First-principles data

Task: estimate the r²SCAN result for hexagonal Gd-Pd-Cd compound GdPdCd (P-62m, No. 189) (remark: the magnetic order is undecided).
Answer: total magnetic moment per atom 2.5 μB per atom
Experiment gives it a net moment of 2.43 μB/atom (give or take 0.1, in a field of 5 T, at 4.2 K, by magnetisation measurements).

Task: estimate the r²SCAN result for monoclinic Co-Ni compound Co3Ni5 (P2/m, No. 10).
Answer: total magnetic moment per atom 1.1 μB per atom

Task: estimate the r2SCAN+U+rVV10 result for cubic Cu2CoO4 (copper cobalt oxide) (Fd-3m, No. 227).
Answer: total magnetic moment per atom 0.1 μB per atom

Task: estimate the r²SCAN result for rhombohedral SrCu3Se3 (strontium copper selenide) (R-3, No. 148).
Answer: total magnetic moment per atom 0.0 μB per atom

Task: estimate the DFT-LDA result for tetragonal Sc-Hf-Sn compound ScHfSn (P4/nmm, No. 129).
Answer: total magnetic moment per atom 0.0 μB per atom

Q: What does DFT-LDA give for hexagonal Er-Rh-In compound ErRhIn (P-62m, No. 189) (remark: 4f moments left out)?
A: The total magnetic moment per atom is 0.0 μB per atom.

Q: What does r2SCAN+rVV10 give for cubic Ti-Re-Os compound Ti2ReOs (Fm-3m, No. 225)?
A: The total magnetic moment per atom is 0.0 μB per atom.

Q: What does r2SCAN+rVV10 give for Cu3Au-type MnNi3?
A: The total magnetic moment per atom is 1.4 μB per atom.
When it is measured, the saturation moment per atom is 1.1 μB (Cu3Au type, 0 K, ordered).

Q: What does r²SCAN give for CoSn3 (I41/acd)?
A: The total magnetic moment per atom is 0.0 μB per atom.

Task: estimate the r²SCAN result for tetragonal Bi15V16SbO64 (I-4m2, No. 119).
Answer: total magnetic moment per atom 0.0 μB per atom

Task: estimate the r2SCAN+rVV10 result for trigonal CsCu3O2 (cesium copper oxide) (P-3m1, No. 164).
Answer: total magnetic moment per atom 0.0 μB per atom

Q: What does GGA-PBEsol give for rhombohedral Nd2Zn15Ge2 (neodymium zinc germanide) (R-3m, No. 166) (remark: 4f moments left out)?
A: The total magnetic moment per atom is 0.0 μB per atom.

Q: What does r2SCAN+rVV10 give for trigonal CuCrAs2S6 (P-31c, No. 163) (remark: the magnetic order is undecided)?
A: The total magnetic moment per atom is 0.0 μB per atom.

Q: What does GGA-PBEsol give for TaNi9Sb2 (P4/mmm)?
A: The total magnetic moment per atom is 0.0 μB per atom.

Q: What does HSE give for kesterite Ag2ZnSnTe4?
A: The total magnetic moment per atom is 0.0 μB per atom.

Q: What does r2SCAN+rVV10 give for rhombohedral Ho-In compound Ho4In3 (R-3, No. 148) (remark: 4f moments left out)?
A: The total magnetic moment per atom is 0.0 μB per atom.

Task: estimate the r²SCAN result for Ti2ON2 (P1).
Answer: total magnetic moment per atom 0.0 μB per atom

Q: What does r2SCAN+rVV10 give for VCd3Zn4Sn8Sb16 (P1) (remark: the magnetic order is undecided)?
A: The total magnetic moment per atom is 0.1 μB per atom.

Q: What does r²SCAN give for cubic Nb-Os-Al compound Nb6OsAl (Pm-3, No. 200)?
A: The total magnetic moment per atom is 0.0 μB per atom.

Task: estimate the r²SCAN result for SrTi7Al24 (P4/mmm).
Answer: total magnetic moment per atom 0.0 μB per atom

Q: What does r²SCAN give for orthorhombic Tm3AsS2 (Immm, No. 71) (remark: 4f moments left out)?
A: The total magnetic moment per atom is 0.0 μB per atom.

Task: estimate the r²SCAN result for α-YSF (P4/nmm).
Answer: total magnetic moment per atom 0.0 μB per atom

Task: estimate the r2SCANh result for zinc-blende CaS.
Answer: total magnetic moment per atom 0.0 μB per atom

Q: What does r²SCAN give for TbVO4 (I41/amd) (remark: 4f moments left out)?
A: The total magnetic moment per atom is 0.0 μB per atom.